rVV10 run on Zr2PS2 (space group #166), freestanding sheet, thickness 1 layer finished: density of electronic states g(E) within roughly 0.2 eV on either side of the Fermi level = 0.401 states/eV per atom
DFT (PBEsol) run on SnGe2Si5 (space group I-42m), Sb substituting for Si (next to 4 Si), 1 in 25 finished: energy of substitution = 1.05 eV
r2SCAN meta-GGA run on ScAgSnS3 (010) (space group #63), 6.8 Å thick film finished: calculated direct gap E_g,dir = 2.059 eV
SCAN+rVV10 run on Sc4FeAl3 (space group P4/mmm) (remark: doubtful: it includes the strain energy of another functional's geometry) finished: E_form = -0.40 eV atom⁻¹
HSE06 hybrid DFT run on γ′-TaCo3, Sb_Co center, 1 of 24 replaced (remark: doubtful: it includes the strain energy of another functional's geometry) finished: energy of substitution = 0.54 eV
PET-OMAD-S (machine-learned potential) run on BaMg2Au (001) (space group #63), 16.8 Å thick film finished: surface energy γ = 0.64 J m-2
r2SCAN meta-GGA run on Sc2Co3Al (space group #166), neutral Co_Al center, simulation box of 24 atoms (remark: doubtful: the cells may be in different spin or electronic states, so their differences needn't come from the stated change) finished: density of electronic states g(E) within roughly 0.4 eV on either side of the Fermi level = 0.757 states/eV per atom
AM05 run on CdZnGeO4 (space group Cm), N substituting for O (site 4 of 8), 6.25% N finished: net spin magnetization integrated over the cell = 1 Bohr magnetons, maximum local spin moment = 0.566 Bohr magnetons
HSE06 hybrid DFT run on LiCdBO3 (space group P-1), (001) surface, 16.5 Å film finished: E_vac − E_VBM = 6.92 eV
DFT (PBEsol) run on K2Na2ThO4 (space group #12), Ca_K center, 1 of 6 replaced finished: net spin magnetization integrated over the cell = 0.926 Bohr magnetons, maximum local spin moment = 0.017 Bohr magnetons
r²SCAN+rVV10 run on PbSnTe2 (space group #38), freestanding sheet, 3-layer (remark: doubtful) finished: E_vac − E_VBM = 3.55 eV
r2SCAN meta-GGA run on Hf5N4 (space group I4/m) finished: E_form = -1.70 eV atom⁻¹
r2SCAN meta-GGA run on ScNiSn (10-10) (space group #189), 18.5 Å thick film finished: surface energy γ = 1.58 J m-2
r2SCAN meta-GGA run on Ca2CuFeO3Se (100) (space group #129), 5.7 Å thick film (remark: doubtful) finished: spin polarisation of the electronic states near the Fermi level = -65.23 %
r2SCAN meta-GGA run on InGa2Al2P5 (space group Cm) finished: volume per atom = 21.4 Å3/atom
HSE06+D3(BJ) run on VCl2I (space group Amm2), neutral I interstitial, 32-atom cell finished: density of electronic states g(E) within roughly 0.4 eV on either side of the Fermi level = 0.003 states/eV per atom, net spin magnetization integrated over the cell = 15 Bohr magnetons, maximum local spin moment = 1.885 Bohr magnetons
HISS run on Ti3ZnC2 (space group #194), neutral V_C center, simulation box of 48 atoms finished: density of electronic states g(E) within roughly 0.4 eV on either side of the Fermi level = 0.297 states/eV per atom
HSE12s run on L12 Fe3Pt (space group #221), Zn_Pt center, 1 of 8 replaced finished: density of electronic states g(E) within roughly 0.4 eV on either side of the Fermi level = 0.351 states/eV per atom, spin polarisation of the electronic states near the Fermi level = -35.72 %, net spin magnetization integrated over the cell = 78.53 Bohr magnetons, maximum local spin moment = 3.384 Bohr magnetons
HSE06 hybrid DFT run on Ag3ZnIn8 (111) (space group #221), 3.8 Å thick film finished: calculated energy gap = 0.00 eV
r2SCAN meta-GGA run on Ca2Zn3 (100) (space group #71), 4.4 Å thick film finished: surface energy γ = 0.86 J m-2
PET-MAD-S 1.6 (machine-learned potential) run on Zr3Sc3Sn2 (space group #69) finished: volume per atom = 22.3 Å3/atom
r²SCAN+D3(BJ)-ATM run on K3OBr (space group P4/mbm), (100) surface, 14.5 Å film finished: calculated direct gap E_g,dir = 0.879 eV
HSE06 hybrid DFT run on La2AgCu (100) (space group #31), 7.0 Å thick film finished: calculated energy gap = 0.00 eV
WC run on CsVCl6 (010) (space group #12), 10.3 Å thick film finished: E_vac − E_CBM = 6.10 eV
HSE06 hybrid DFT run on MgCd2ZnS4 (11-20) (space group #160), 8.0 Å thick film finished: E_vac − E_VBM = 6.76 eV
DFT (PBEsol) run on V14WMo (space group #65), neutral Vac_V center (site 5 of 6), simulation box of 32 atoms finished: density of electronic states g(E) within roughly 0.4 eV on either side of the Fermi level = 1.424 states/eV per atom
r2SCAN meta-GGA run on Cs2KRbSe6 (space group #8) finished: volume per atom = 35.8 Å3/atom
r²SCAN+D3(BJ) run on PdAu2In (100) (space group #119), 10.3 Å thick film (remark: doubtful) finished: density of electronic states g(E) within roughly 0.2 eV on either side of the Fermi level = 0.428 states/eV per atom
r2SCAN meta-GGA run on Sc2NiIn (space group #123), neutral Sc_i center, simulation box of 32 atoms finished: maximum displacement of a host atom from its unrelaxed position = 1.230 Å
PET-OMat-S (machine-learned potential) run on TiCo2Sn (space group #123) finished: E_form = -0.23 eV atom⁻¹ [expt.: TiCo2Sn (Fm-3m): formation enthalpy -154 kJ/mol (powder, 298 K, high-temperature direct synthesis calorimetry)]
rev-vdW-DF2 run on Ta6Nb2CN3 (space group #10), Sb_Nb center, 1 of 4 replaced (remark: doubtful: it includes the strain energy of another functional's geometry) finished: energy of substitution = 4.09 eV
r2SCAN meta-GGA run on rosiaite-type calcium metaantimonate finished: E_form = -2.14 eV atom⁻¹